DFT results

## zinc-blende InSb in F-43m
SevenNet-l3i5 (machine-learned potential) results
bulk modulus K: 38 GPa
experiment: bulk modulus = 46.6 GPa (300 K, from measured elastic constants)

## WO3 in Pm-3m, +1% biaxial strain in the (001) plane, other dimensions held
PBE results
lowest optical phonon frequency at Γ (imaginary shown as negative): -325.8 cm⁻¹

## K2CoI4 in P21/m, +1.6% biaxial strain in the (001) plane
SevenNet-l3i5 (machine-learned potential) results
cell volume per atom: 44 Å³/atom

## PdPtGeSi in Pm, at 5 GPa
PBEsol results
cell volume per atom: 15 Å³/atom

## fcc Co
r2SCAN results
net spin moment: 1.8 μ_B/atom
experiment: saturation moment per atom = 1.7 μB (close-packed cubic)

## CaF6MgRb2 in Fm-3m, no. 225, +1% uniaxial strain along [001]
HSE06@PBE results
calculated band gap: 8.9 eV

## Cl2Mn in P42/nmc, no. 137
PBE0 results
remark: not the ground state
net spin moment: 1.7 μ_B/atom

## W3MoO12 in P4mm, -2% biaxial strain in the (001) plane
PBEsol results
mean in-plane stress (negative in compression): -8.639 GPa